DFT results

Within SevenNet-l3i5 (machine-learned potential), CoNiTe2 (P-3m1) (+2% [0001] uniaxial strain) is found to have a volume per atom of 18.1 Å3/atom.
Within PBEsol, rutile TiO2 ((001) in-plane biaxial strain of +0.75%) is found to have a volume per atom of 10.5 Å3/atom. In the lab, unstrained TiO2 (P42/mnm) shows a volume of 10.41 Å³/atom (diffraction).
ordered Zr0.5Ti0.5Si2 (Pmmn) ((010) in-plane biaxial strain of +3%) was studied in SevenNet-0 (machine-learned potential), where its volume per atom equals 16.2 Å3/atom.
Na6LiAgS4 (C2/m) ((010) in-plane biaxial strain of +2%) was studied in PBEsol, where its volume per atom equals 23.3 Å3/atom.
AgLaO2 (R-3m) was studied in PBE+D3, where its volume per atom equals 16.0 Å3/atom.
Ba2SrCaTi4O12 (I4/mmm) ((110) in-plane biaxial strain of -3%) was studied in rigid-ion Morse (force field), where its volume per atom equals 11.8 Å3/atom.
Within PBE, MnFePdNi (Pmmm) is found to have a volume per atom of 13.2 Å3/atom.
Within PET-OMat-S (machine-learned potential), Ag3Cu3Sn2 (Amm2) (-1.6% biaxial strain in the (001) plane) is found to have a volume per atom of 17.1 Å3/atom.
Mg3SnSe2Te2 (Pmmm) (+2.25% [001] uniaxial strain) was studied in r2SCAN, where its volume per atom equals 25.6 Å3/atom.
Within PET-MAD-S 1.6 (machine-learned potential), Cs2SiF6 (Fm-3m) (-2% [111] uniaxial strain) is found to have a volume per atom of 19.3 Å3/atom. Measurements on unstrained Cs2SiF6 (Fm-3m) find a volume of 19.52 Å³/atom (diffraction).
WTi2 (I4/mmm) was studied in PBE, where its volume per atom equals 16.7 Å3/atom.
CaGa4O7 (C2/c) ((001) in-plane biaxial strain of +1%) was studied in GFN1-xTB (tight binding), where its volume per atom equals 13.4 Å3/atom. Experimentally, unstrained CaGa4O7 (C2/c) has a volume of 13.36 Å³/atom (diffraction).
ordered Sn0.5Si0.5 (F-43m) (Pmm2 site ordering, fraction of unlike pairs = 100%) was studied in PBE, where its volume per atom equals 27.9 Å3/atom.
Within MACE-MPA-0 (machine-learned potential), Cu2InGaO4 (P-3m1) (-1% [0001] uniaxial strain) is found to have a volume per atom of 12.9 Å3/atom.
Within RPBE, Zr4In2BO (P-3m1) is found to have a volume per atom of 19.3 Å3/atom.
y-Y2Si2O7 was studied in PBEsol, where its volume per atom equals 12.7 Å3/atom. As measured, Y2Si2O7 (P21/m) has a volume of 12.79 Å³/atom (diffraction).